First-principles data

With LC-ωPBE, we obtain for tetragonal LaOCl (on the r2SCAN structure) a calculated least direct gap of 10.99 eV.

With hybrid DFT (HSE06), we obtain for orthorhombic TaTlS3 (Pnma, orthorhombic) (on the r2SCAN structure) a calculated band gap of 1.09 eV. Measurements on it find an optical gap of 0.78 eV (at an unstated temperature).